First-principles data

Task: estimate the PBE result for NiZr (space group R-3m) (pressurized to 7.5 GPa).
Answer: volume per atom 16.6 Å3/atom
As measured, NiZr (Cmcm) at ambient pressure has a volume of 16.65 Å³/atom (diffraction).

Task: estimate the revPBE result for PbSb2O6 (space group P-31m) (at 1.5 GPa).
Answer: volume per atom 15.2 Å3/atom
Experimentally, PbSb2O6 (P-31m) at ambient pressure has a volume of 14.49 Å³/atom (diffraction).

Task: estimate the r²SCAN result for AlInB2N4 (space group Pm).
Answer: volume per atom 10.3 Å3/atom

Task: estimate the PET-OMat-S (machine-learned potential) result for α-Si3N4 (space group P31c) (-0.8% uniaxial strain along [11-20]).
Answer: volume per atom 10.6 Å3/atom
Experiment gives unstrained Si3N4 (P31c) a volume of 10.49 Å³/atom (diffraction).

Task: estimate the rev-vdW-DF2 result for germanium diselenide (GeSe2) (space group P-3m1).
Answer: volume per atom 22.9 Å3/atom

Task: estimate the r²SCAN result for MoTa (space group R-3m).
Answer: volume per atom 16.7 Å3/atom

Task: estimate the rigid-ion Morse (force field) result for BCT-zinc oxide.
Answer: volume per atom 12.1 Å3/atom
Experimentally, ZnO (P63mc) has a volume of 11.80 Å³/atom (diffraction).

Q: What does PBEsol give for Sn3TiO8 (space group Immm)?
A: The volume per atom is 11.8 Å3/atom.

Q: What does PBE+D3(BJ) give for MoWS2Te2 (space group P3m1) (biaxially strained by +1.5% in the (0001) plane)?
A: The volume per atom is 21.1 Å3/atom.

Task: estimate the PBE result for InGa5PAs5 (space group Cm).
Answer: volume per atom 24.1 Å3/atom

Q: What does PET-OMat-S (machine-learned potential) give for Cu3Cl2Br (space group Immm)?
A: The volume per atom is 17.6 Å3/atom.

Q: What does GFN1-xTB (tight binding) give for AlGa5P5As (space group Cm) (pressurized to 0.5 GPa)?
A: The volume per atom is 23.4 Å3/atom.